Calculated properties

- AsHgLaO [P4/nmm]: DFT-LDA volume 20 Å³/atom
- Sb2Te3 [Cm]: r²SCAN+D3(BJ) volume 33 Å³/atom; vs observed: Sb2Te3 (R-3m): volume 31.24 Å³/atom (diffraction)
- ordered LiI<sub>0.5</sub>Br<sub>0.5</sub> [I-42d]: vdW-DF-cx volume 30 Å³/atom
- ordered In<sub>0.75</sub>Ga<sub>0.25</sub>As<sub>0.75</sub>Sb<sub>0.25</sub> [Pm]: PET-MAD-S 1.6 (machine-learned potential) volume 29 Å³/atom
- ordered NbGa<sub>0.5</sub>Al<sub>1.5</sub> [R-3m], at 9 gigapascals: DFT (r2SCAN) volume 15 Å³/atom
- CdIrSr<sub>2</sub> [Cm]: DFT (PBEsol) volume 34 Å³/atom
- CdGaSc<sub>2</sub> [Fm-3m]: DFT (PBEsol) volume 20 Å³/atom
- CHf<sub>2</sub>Ti<sub>2</sub> [P-3m1]: DFT (r2SCAN) volume 17 Å³/atom
- Al2PSb [Pmc21]: DFT (r2SCAN) volume 25 Å³/atom
- GeSi<sub>2</sub> [I4<sub>1</sub>/amd], +2% axial strain in the [100] direction: Tersoff (force field) volume 21 Å³/atom
- Ge<sub>2</sub>Se<sub>5</sub>Sn<sub>4</sub>Te [P3m1], (11-20) biaxial strain, ε = -1%: DFT (PBEsol) volume 25 Å³/atom
- CaMgPH [R-3m], -1% biaxial strain in the (11-20) plane: HSE03 volume 18 Å³/atom
- antifluorite K<sub>2</sub>Te, +3% axial strain in the [001] direction: DFT-LDA volume 42 Å³/atom; vs observed: unstrained K2Te (Fm-3m): volume 45.15 Å³/atom (diffraction)
- Ir [Cmcm]: DFT (r2SCAN) volume 14 Å³/atom; vs observed: Ir (Fm-3m): volume 14.15 Å³/atom (diffraction)
- Ti2WIn [P4/mmm], +2% uniaxial strain along [110]: DFT (PBEsol) volume 17 Å³/atom
- B19 MoRh: LAK volume 15 Å³/atom
- SnZn4Se2Te3 [R3m]: DFT (PBEsol) volume 25 Å³/atom
- Mg3Ti4Al [P4/mmm]: MACE-MPA-0 (machine-learned potential) (remark: doubtful: it relaxed to a cell whose proportions differ from the given one's by over 8%) volume 19 Å³/atom
- YRh [P63/mmc]: optB88-vdW volume 22 Å³/atom; vs observed: YRh (Pm-3m): volume 19.77 Å³/atom (diffraction)
- CoRh3As4 [Pm]: r²SCAN+rVV10 volume 15 Å³/atom
- B<sub>3</sub>Nb [R-3m]: DFT (PBEsol) volume 10 Å³/atom
- K4Au4SeS3 [Pm]: DFT (PBEsol) volume 31 Å³/atom
- RhSn [P6<sub>3</sub>/mmc]: PET-MAD-S 1.6 (machine-learned potential) volume 19 Å³/atom; vs observed: RhSn (P213): volume 16.90 Å³/atom (diffraction)
- BSCl [P21/m]: vdW-DF3-opt1 volume 18 Å³/atom
- Cu2Al2SeTe3 [C2]: PET-MAD-S 1.6 (machine-learned potential) volume 26 Å³/atom
- Au<sub>2</sub>GeS<sub>4</sub>Zn [I-42m]: r²SCANh volume 21 Å³/atom
- Ga<sub>2</sub>GeMgO<sub>6</sub> [R3]: DFT (r2SCAN) volume 10 Å³/atom
- ordered Sc<sub>0.25</sub>Ga<sub>0.25</sub>Al<sub>0.5</sub>N [R3m], (0001) biaxial strain, ε = +1.5%: SOGGA volume 12 Å³/atom
- KTaO3 [Pm-3m], -1% uniaxial strain along [111]: hybrid DFT (HSE06) volume 13 Å³/atom; vs observed: unstrained KTaO3 (Pm-3m): volume 12.69 Å³/atom (298 K, diffraction)
- ordered YHf<sub>0.5</sub>Ti<sub>0.5</sub>NO<sub>2</sub> [C2]: MACE-MPA-0 (machine-learned potential) volume 13 Å³/atom
- Au<sub>2</sub>ScSi<sub>2</sub> [I4/mmm]: optPBE-vdW volume 18 Å³/atom
- Ag<sub>3</sub>Nb<sub>4</sub> [P6/mmm]: DFT (r2SCAN) volume 18 Å³/atom